DFT results

Formula	Symmetry	System	Functional	Remark	Result	experimental value
NbFeIr2	P4/mmm	Cr substituting for Nb, 1 in 8	GGA-PBEsol	doubtful	unit-cell parameter a 3.819 Å; cell length c 3.753 Å; average nearest-neighbor distance at the 12-coordinate dopant site 2.631 Å; relative change in volume per atom -1.026 %	-
CCaCsFO3	P-62m, no. 189	-	r²SCAN	-	unit-cell parameter a 9.300 Å; cell length c 4.558 Å	a = 9.3, c = 4.54 Å
La2RuNi3Si4	P-4m2	Cu substituting for Ni (4-fold site), 8.33% Cu	r²SCAN	-	unit-cell parameter a 4.069 Å; cell length c 9.918 Å; average nearest-neighbor distance at the 4-coordinate dopant site 2.464 Å; relative change in volume per atom 0.247 %	-
RuSn2	I4/mcm	Pt substituting for Ru, 1 in 8	r²SCAN	-	unit-cell parameter a 6.416 Å; cell length c 5.759 Å; average nearest-neighbor distance at the 10-coordinate dopant site 2.851 Å; relative change in volume per atom 0.626 %	-
AlCu2GaSe4	I-42m, no. 121	Zn atom occupying an Al lattice site, 1 out of 5	r²SCAN	-	unit-cell parameter a 5.542 Å; cell length c 11.30 Å; average nearest-neighbor distance at the 4-coordinate dopant site 2.453 Å; relative change in volume per atom 0.049 %	-
LaOS	Cmce, no. 64	-	GGA-PBEsol	-	unit-cell parameter a 13.15 Å; b lattice parameter 5.868 Å; cell length c 5.863 Å; density 5.491 g/cc; mean NN distance 2.280 Å; nearest-neighbor distance averaged over S atoms 2.103 Å	a = 13.215, b = 5.943, c = 5.938 Å (diffraction, on the paper's own axes)
AlCoMoTi	F-43m, no. 216	Nb atom occupying a Ti lattice site, 25% Nb substitution	GGA-PBEsol	-	unit-cell parameter a 6.084 Å; average nearest-neighbor distance at the 8-coordinate dopant site 2.654 Å; relative change in volume per atom 0.745 %	-
In6Ni	P4/mmm, no. 123	-	r²SCAN	doubtful: the k-mesh, or the interpolation on it, may be too coarse	unit-cell parameter a 4.494 Å; cell length c 8.074 Å; mean NN distance 2.845 Å	-
Cd6MgSe3Te4	R3m, no. 160	-	HSE06	-	unit-cell parameter a 4.505 Å; cell length c 77.10 Å	-
Ag2MnS4Sn	I-4, no. 82	Pb atom occupying a Sn lattice site, 1 out of 4	r²SCAN	-	unit-cell parameter a 5.829 Å; cell length c 11.19 Å; average nearest-neighbor distance at the 4-coordinate dopant site 2.542 Å; relative change in volume per atom 0.716 %	-
CdS	P4_2/mnm, no. 136	-	r²SCAN	-	unit-cell parameter a 7.128 Å; cell length c 4.197 Å; density 4.500 g/cc; mean NN distance 2.516 Å; separation of the closest pair of atoms 2.516 Å	CdS (greenockite, P63mc): density 4.8 g/cm³ (specific gravity of mineral)
TaSi2	P3112	Ti substituting for Si, 1 in 18	r²SCAN	-	unit-cell parameter a 4.784 Å; cell length c 6.630 Å; average nearest-neighbor distance at the 14-coordinate dopant site 2.860 Å; relative change in volume per atom 1.344 %	-
BW2	I4/mcm, no. 140	O atom occupying a B lattice site, 12.5% O substitution	r²SCAN	-	unit-cell parameter a 5.529 Å; cell length c 4.833 Å; average nearest-neighbor distance at the 10-coordinate dopant site 2.425 Å; relative change in volume per atom 0.386 %	-
Hf5Ge3	P63/mcm	Be substituting for Ge, 1 in 12	r²SCAN	-	unit-cell parameter a 7.933 Å; cell length c 5.540 Å; average nearest-neighbor distance at the 11-coordinate dopant site 2.874 Å; relative change in volume per atom -0.573 %	-
GaRu4Zr3	R-3m, no. 166	-	r²SCAN	-	unit-cell parameter a 4.521 Å; cell length c 22.14 Å	-
RbS2Sb	P-1, no. 2	As atom occupying a S lattice site (site 4 of 4), 1 out of 16	HSE06	-	unit-cell parameter a 6.728 Å; b lattice parameter 6.669 Å; cell length c 12.15 Å; average nearest-neighbor distance at the doped site 2.626 Å; relative change in volume per atom 1.718 %	-
SnSb3Te6	-	Cl substituting for Te (site 3 of 6) in a sheet, 1 in 12	r²SCAN	-	unit-cell parameter a 4.276 Å; b lattice parameter 7.408 Å; separation of the outermost nuclei along the surface normal 7.467 Å; average nearest-neighbor distance at the 6-coordinate dopant site 3.189 Å; areal strain based on area per atom -0.058 %	-
Mo2S3Te5V2	P3m1, no. 156	-	r²SCAN+rVV10	-	unit-cell parameter a 3.421 Å; cell length c 26.65 Å	-
tetragonal Pt2Si	-	-	r²SCAN	-	unit-cell parameter a 3.945 Å; cell length c 5.955 Å	a = 3.933, c = 5.91 Å (tetragonal)
SnGe4SSe4	Cm	-	GGA-PBEsol	-	unit-cell parameter a 6.955 Å; b lattice parameter 3.941 Å; cell length c 16.36 Å; density 5.650 g/cc; mean NN distance 2.645 Å; mean interatomic distance between selenium and its 3 nearest neighbouring atoms 2.682 Å	-
C3Nb4Ta2	Cm, no. 8	Mo atom occupying a Nb lattice site (site 4 of 4), 1 out of 12	r²SCAN	-	unit-cell parameter a 11.28 Å; b lattice parameter 3.119 Å; cell length c 7.329 Å; average nearest-neighbor distance at the 3-coordinate dopant site 2.162 Å; relative change in volume per atom -0.709 %	-
Cd5Zn2Se2Te5	R3m	-	GGA-PBEsol	-	unit-cell parameter a 4.407 Å; cell length c 75.93 Å	-
ScZrIrCo	F-43m	-	GGA-PBEsol	-	unit-cell parameter a 6.366 Å; density 9.972 g/cc; mean NN distance 2.757 Å; mean interatomic distance between zirconium and its 8 nearest neighbouring atoms 2.757 Å	-
Cu2FeSnS4	I-42m	Zn substituting for Cu, 1 in 8	r²SCAN	not the ground state	unit-cell parameter a 5.463 Å; cell length c 10.67 Å; average nearest-neighbor distance at the 4-coordinate dopant site 2.342 Å; relative change in volume per atom 1.045 %	-